{"formula": "Ta2NbB6", "sg": "P6/mmm", "xc": "PBEsol", "remark": "without LO-TO splitting", "highest optical phonon frequency at Γ [cm-1]": 838}
{"formula": "lithium gallium telluride", "sg": "I4/mcm", "xc": "HSE06", "remark": "without LO-TO splitting", "highest optical phonon frequency at Γ [cm-1]": 237, "expt.": "LiGaTe2 (I-42d): highest zone-centre phonon 340 cm⁻¹ (Raman and infrared spectra)"}
{"formula": "Be5Se2Te3", "sg": "I-4m2", "xc": "HSE06", "remark": "without LO-TO splitting", "highest optical phonon frequency at Γ [cm-1]": 572}
{"formula": "In4Al4SbAs7", "sg": "R3m", "xc": "PBEsol", "remark": "without LO-TO splitting", "highest optical phonon frequency at Γ [cm-1]": 359}
{"formula": "Nb3WO8", "sg": "Pm-3m", "case": "+1.6% uniaxial strain along [111]", "xc": "r2SCAN", "remark": "without LO-TO splitting", "highest optical phonon frequency at Γ [cm-1]": 553}
{"formula": "TiSiO4", "sg": "I-4", "xc": "PBEsol", "remark": "without LO-TO splitting", "highest optical phonon frequency at Γ [cm-1]": 1073}
{"formula": "ZrZnPb2", "sg": "P4/mmm", "case": "at a pressure of 1.5 GPa", "xc": "PBEsol", "remark": "without LO-TO splitting", "highest optical phonon frequency at Γ [cm-1]": 167}
{"formula": "2H-TaS2", "sg": "P63/mmc", "case": "-1.5% uniaxial strain along [11-20]", "xc": "BEEF-vdW", "remark": "without LO-TO splitting", "highest optical phonon frequency at Γ [cm-1]": 387, "expt.": "unstrained TaS2 (2H, P63/mmc): highest zone-centre phonon 400 cm⁻¹ (Raman spectroscopy)"}
{"formula": "La2O3", "sg": "Pbcn", "xc": "r2SCAN", "remark": "without LO-TO splitting", "highest optical phonon frequency at Γ [cm-1]": 512, "expt.": "La2O3 (P-3m1): highest zone-centre phonon 408 cm⁻¹ (single crystal, Raman spectroscopy)"}
{"formula": "Sn4Ge7Si", "sg": "P3m1", "case": "(0001) biaxial strain, ε = -3%", "xc": "r2SCAN", "remark": "without LO-TO splitting", "highest optical phonon frequency at Γ [cm-1]": 374}
{"formula": "Mn2InGe", "sg": "P4/mmm", "xc": "r2SCAN", "remark": "doubtful: it relaxed to a cell whose proportions differ from the given one's by over 8%; without LO-TO splitting", "highest optical phonon frequency at Γ [cm-1]": 194}
{"formula": "Zr2SiAsTe2", "sg": "P-4m2", "case": "(001) biaxial strain, ε = +2.25%", "xc": "r²SCAN+D3(BJ)", "remark": "without LO-TO splitting", "highest optical phonon frequency at Γ [cm-1]": 342}
{"formula": "VCo3Al2", "sg": "P4/mmm", "xc": "PBEsol", "remark": "without LO-TO splitting", "highest optical phonon frequency at Γ [cm-1]": 373}
{"formula": "VPt", "sg": "P4/mmm", "case": "+2% [001] uniaxial strain, lateral dimensions fixed", "xc": "MEAM (force field)", "remark": "without LO-TO splitting", "highest optical phonon frequency at Γ [cm-1]": 271}
{"formula": "CeCo2P2", "sg": "I4/mmm", "xc": "PBEsol", "remark": "without LO-TO splitting", "highest optical phonon frequency at Γ [cm-1]": 372}
{"formula": "CrB-type yttrium monosilicide", "sg": "Cmcm", "case": "+3% (100) biaxial strain, out-of-plane dimension fixed", "xc": "r2SCAN", "remark": "without LO-TO splitting", "highest optical phonon frequency at Γ [cm-1]": 287}
{"formula": "Ge2Sb2Se5", "sg": "R3m", "xc": "rev-vdW-DF2", "remark": "without LO-TO splitting", "highest optical phonon frequency at Γ [cm-1]": 210}
{"formula": "Ba2SSe", "sg": "P4/mmm", "xc": "r2SCAN", "remark": "without LO-TO splitting", "highest optical phonon frequency at Γ [cm-1]": 149}
{"formula": "HfTiVN3", "sg": "P3m1", "case": "(0001) biaxial strain, ε = -0.8%", "xc": "PBEsol", "remark": "without LO-TO splitting", "highest optical phonon frequency at Γ [cm-1]": 598}
{"formula": "Ba2MgO3", "sg": "P-3m1", "xc": "PBEsol+D3(BJ)", "remark": "without LO-TO splitting", "highest optical phonon frequency at Γ [cm-1]": 490}
{"formula": "orthorhombic lanthanum tantalate", "xc": "PBEsol", "remark": "without LO-TO splitting", "highest optical phonon frequency at Γ [cm-1]": 817, "expt.": "LaTaO4 (P21/c): highest zone-centre phonon 832 cm⁻¹ (polycrystal, 97.5% dense, infrared reflectivity fit)"}
{"formula": "BaSrCuO2Se", "sg": "I4/mmm", "case": "(001) biaxial strain, ε = +1.5%", "xc": "PBEsol", "remark": "without LO-TO splitting", "highest optical phonon frequency at Γ [cm-1]": 441}
{"formula": "Mg2STe", "sg": "P3m1", "xc": "PBEsol", "remark": "without LO-TO splitting", "highest optical phonon frequency at Γ [cm-1]": 344}
{"formula": "V4Au", "sg": "I4/m", "xc": "HSE06", "remark": "without LO-TO splitting", "highest optical phonon frequency at Γ [cm-1]": 285}
{"formula": "InGa2Al2As5", "sg": "I-4m2", "xc": "PET-OMAD-S (machine-learned potential)", "remark": "without LO-TO splitting", "highest optical phonon frequency at Γ [cm-1]": 369}
{"formula": "BaSrZn2O2S2", "sg": "P3m1", "xc": "PBEsol", "remark": "without LO-TO splitting", "highest optical phonon frequency at Γ [cm-1]": 598}
{"formula": "Pd4Au", "sg": "Immm", "case": "+1.5% (010) biaxial strain, out-of-plane dimension fixed", "xc": "EAM (force field)", "remark": "without LO-TO splitting", "highest optical phonon frequency at Γ [cm-1]": 180}
{"formula": "Ta2Ru", "sg": "P-3m1", "xc": "r2SCAN", "remark": "without LO-TO splitting", "highest optical phonon frequency at Γ [cm-1]": 207}
{"formula": "Si2CN4", "sg": "Aea2", "case": "-2.4% axial strain in the [100] direction", "xc": "PBEsol", "remark": "without LO-TO splitting", "highest optical phonon frequency at Γ [cm-1]": 2305}
{"formula": "Cu2CdSiSe4", "sg": "Pmn21", "case": "+1% uniaxial strain along [100]", "xc": "HSE06", "remark": "without LO-TO splitting", "highest optical phonon frequency at Γ [cm-1]": 426}
{"formula": "Ti6HfNb2In3", "sg": "Cmmm", "case": "+2.4% (001) biaxial strain, out-of-plane dimension fixed", "xc": "PET-OMat-S (machine-learned potential)", "remark": "without LO-TO splitting", "highest optical phonon frequency at Γ [cm-1]": 220}
{"formula": "K4InI3Br2", "sg": "C2/m", "xc": "r2SCAN", "remark": "without LO-TO splitting", "highest optical phonon frequency at Γ [cm-1]": 127}